compound & space group & system & experiment & theory & remark & result \\
\hline
CrCdO$_4$ & Pmn2$_1$ & - & - & r²SCAN+rVV10 & - & formation enthalpy -1.70 eV per atom \\
Cd$_4$KP$_3$ & R$\bar{3}$m & - & - & r²SCAN & without LO-TO splitting & maximum zone-center phonon frequency (no LO-TO splitting) 270 cm^-1 \\
PdSrSi$_3$ & I4mm & - & - & r²SCAN & - & formation enthalpy -0.53 eV per atom \\
Ba2Pb & Pnma & - & - & r²SCAN+rVV10 & - & electron effective mass m* 0.33 m_0 \\
Rb$_2$H$_2$O & Cm & gap: HSE06, wavelength: 589, thickness: 500 & - & an independent-particle absorption spectrum (r²SCAN+rVV10, shifted to HSE06's gap) & - & computed energy of the absorption threshold above the fundamental gap 0.02 eV; index of refraction at 589 nm 1.65; Δn at 589 nm 0.038 \\
TaTiLaO$_6$ & P321 & - & - & r²SCAN, of the electrons alone, at long wavelengths & - & n 2.235; birefringence 0.009 \\
KCsCl$_2$F$_2$ & I4mm & - & - & r²SCAN & - & density ρ 3.02 g/cm^3; E$_{compound}$ − E$_{competing}$ phases 23 meV atom⁻¹; E$_{coh}$ per atom 2.97 eV per atom \\
ReBiRb$_2$O$_6$ & R3m & - & - & HSE06 & - & computed minimum direct band gap 3.84 eV \\
SnHgI$_2$ & P$\bar{3}$m1 & - & - & r²SCAN+rVV10 & - & density ρ 5.02 g/cm^3; E$_{compound}$ − E$_{competing}$ phases 268 meV atom⁻¹; E$_{coh}$ per atom 1.90 eV per atom \\
BaOs4As12 & Im-3 & - & - & a learned potential, Reuss's bound at 300 K, on a structure that the potential relaxed and DFT didn't & - & K$_R$ (300 K, MLIP) 139.2 GPa \\
LuAlF6 & R-3 & - & - & G0W0 from r²SCAN & - & computed E$_g$,dir − E$_g$ (G0W0, no excitonic effects) 0.07 eV \\
TlSc$_2$N & P6$_3$/mmc & - & - & PBEsol & - & line resistivity at 8 nm linewidth and 300 K (square cross-section) 20.4 μΩ·cm \\
TiK2As2O6 & R-3m & - & - & r²SCAN & - & net magnetization 0.00 μB/atom \\
fcc Ga & - & - & Ga (Cmce): band gap = 0 eV (a metal, no gap) & r²SCAN+rVV10 & - & computed band gap E$_g$ 0.00 eV \\
marcasite-type RuP2 & Pnnm & - & - & r²SCAN & without LO-TO splitting & maximum zone-center phonon frequency (no LO-TO splitting) 507 cm^-1 \\
BiAu$_3$Ca$_2$ & Pmm2 & - & - & r²SCAN & - & formation enthalpy -0.73 eV per atom \\
La6Pb2HO & Fm-3m & - & - & PBEsol & - & formation enthalpy -0.98 eV per atom \\
Ti$_2$AlLiN$_4$ & P2/m & - & - & r²SCAN & - & formation enthalpy -1.48 eV per atom \\
SnCs$_2$ICl$_3$ & Cm & - & - & r²SCAN+rVV10 & - & formation enthalpy -1.73 eV per atom \\
Hg$_2$GeSe$_4$ & Pc & - & - & r²SCAN+rVV10 & - & net magnetization 0.00 μB/atom \\
Ni3Be2Si4 & P-3m1 & - & - & r²SCAN & - & density ρ 4.70 g/cm^3; E$_{coh}$ per atom 4.76 eV per atom; density of states at the Fermi energy 0.237 per eV per atom \\
Cu$_4$Na$_3$S$_4$ & P2/m & wavelength: 633, thickness: 10 & - & PBEsol, from the optical spectrum & - & free-carrier plasma frequency ω$_p$ 2.20 eV \\
Hg5O2 & P-1 & temperature: 600, doping: 20 & - & scattering in proportion to the density of states in r²SCAN & - & n-type Seebeck coefficient S (n = 10²⁰ cm⁻³, T = 600 K, scattering rate ∝ DOS) -46 uV/K; Seebeck coefficient at 600 K and a hole concentration of 10²⁰ cm⁻³ (scattering rate proportional to the DOS) -146 uV/K \\
Mo$_3$KS$_3$ & P6$_3$/m & - & - & r²SCAN+rVV10, for the best-conducting or the mean polarisation & - & threshold energy for interband transitions to give ε″ = 1 (most conductive or averaged polarisation) 2.04 eV; lowest plasmon energy (best-conducting or mean polarization) 0.85 eV \\
Th$_3$GeC$_2$ & P6$_3$/mmc & wavelength: 633, thickness: 10 & - & PBEsol, from the optical spectrum & - & free-carrier plasma frequency ω$_p$ 3.28 eV \\
AlB2-type YB$_2$ & - & - & - & anisotropic Eliashberg theory in r²SCAN & - & superconducting transition temperature from anisotropic Eliashberg theory with the r2SCAN functional 1.1 K \\
GaGeS & R$\bar{3}$m & - & - & r²SCAN+D4 & - & electron DOS mass 0.17 m_0; minimum energy separation to the next conduction band for states near the CBM 0.99 eV; minimum directional electron effective mass 0.18 m_0; maximum directional electron effective mass 0.19 m_0; energy separation to the next conduction band at the CBM 1.06 eV; density of states effective mass of holes m$_{dh}$ 1.61 m_0 \\
beta-GaSe & P6$_3$/mmc & - & hole mass = 0.2 m_e (hexagonal, along c) & r²SCAN+rVV10 & - & highest hole effective mass in any crystal direction 1.63 m_0; energy separation between the highest and second-highest valence bands at the VBM k-point 1.26 eV; minimum energy separation to the next conduction band for states near the CBM 0.03 eV; minimum VB1–VB2 splitting over states near the VBM 1.07 eV; electron effective mass averaged in the layer plane 0.29 m_0 \\
Mo$_2$TbLiO$_8$ & I$\bar{4}$ & - & - & r²SCAN & - & electronic dielectric constant 4.07; frequency of the lowest-lying optic mode at the zone centre -87 cm^-1; maximum zone-center phonon frequency with LO-TO splitting 916 cm^-1 \\
PtTcZrSc & F$\bar{4}$3m & - & - & r²SCAN & - & density ρ 10.19 g/cm^3; E$_{compound}$ − E$_{competing}$ phases 41 meV atom⁻¹; E$_{coh}$ per atom 6.25 eV per atom; density of states at the Fermi energy 0.31 per eV per atom \\
Cu$_2$Li$_3$SbO$_6$ & C2/m & compare: mixture & - & PBEsol & - & volume calculated with the PBEsol functional 9.70 A^3/atom; PBEsol formation energy -1.417 eV per atom; maximum atomic moment m$_{max}$ at the PBEsol level 0.56 μB \\
AgGaSnSe4 & I-4 & - & - & r²SCAN+rVV10 & without LO-TO splitting & maximum zone-center phonon frequency (no LO-TO splitting) 248 cm^-1 \\